We ran vdW-DF-cx on a neutral Zn vacancy (site 4 of 4) in MgZn2O3 (P3m1) (36-atom cell) (remark: doubtful: the moment doesn't fit the electron count, so bands are partly filled on this k-mesh) and found that its calculated largest energy gap near the Fermi level is 1.452 eV and its calculated occupied-unoccupied gap is 0.000 eV. Experimentally, MgZn2O3 (alloy, P63mc) has a band gap of 3.99 eV (film, optical transmission).
We ran PET-OMat-S (machine-learned potential) on a Sn2SiGe3(010) slab (Cm) (8.4 Å film, hydrogen-capped) and found that its excess energy per unit surface area vs. the bulk and free H2 molecules is 0.260 J m-2.
We ran CHGNet 0.3.0 (machine-learned potential) on MnBiRu2O6 (R3) (remark: doubtful: it relaxed to a cell whose proportions differ from the given one's by over 8%) and found that its volume per atom is 12.0 Å³/atom.
We ran GGA-PBE on MgGeTi2O6 (R3) and found that its εs is 114.8.
When a cubic Mg2Sn(111) slab (11.7 Å film) is calculated with PBEsol+D3(BJ) (remark: doubtful: it includes the strain energy of another functional's geometry), the specific surface energy is 0.75 J m-2.
We ran GGA-PBEsol on a HfVO4(001) slab (P21) (9.9 Å film) and found that its IP is 2.76 eV.
We ran GGA-PBE on nitrogen incorporated on the oxygen sublattice (NO) in rutile WO2 (6.25% N) and found that its density of states N(E) averaged over approximately EF ± 0.4 eV is 0.321 states/eV per atom.
We ran GGA-PBE on a neutral vacancy on the silicon sublattice (VSi) (site 3 of 4) in ordered Hf0.5Ti0.5Si2 (Amm2) (30-atom cell, from the pure elements) and found that its formation energy is 1.39 eV.
When a (100) film of ReCoB (about 8 Å thick) is calculated with GGA-PBE, the density of states N(E) averaged over approximately EF ± 0.2 eV is 0.845 states/eV per atom.
When a neutral vacancy on the tellurium sublattice (VTe) (site 2 of 3) in a sheet of Hf3SSe2Te3 (27-atom cell, from the pure elements) is calculated with MACE-MPA-0 (machine-learned potential), the formation energy is 1.85 eV.
We ran optB88-vdW on chlorine incorporated on the selenium sublattice (ClSe) (site 1 of 4) in Pt3Se4Te2 (P3m1) (1 in 16) and found that its density of states N(E) averaged over approximately EF ± 0.4 eV is 0.323 states/eV per atom.
We ran PBE+D3(BJ) on indium incorporated on the tin sublattice (InSn) in ZrSnS3Se (P3m1) (1 in 4) (remark: doubtful) and found that its calculated largest energy gap near the Fermi level is 0.460 eV.